DFT results

## potassium carbonate (K2CO3) in #194, -1.5% [0001] uniaxial strain
SevenNet-0+D3(BJ) (machine-learned potential) results
atomic volume: 16.4 Å^3/atom
lab value: unstrained K2CO3 (P21/c): volume 15.66 Å³/atom (diffraction)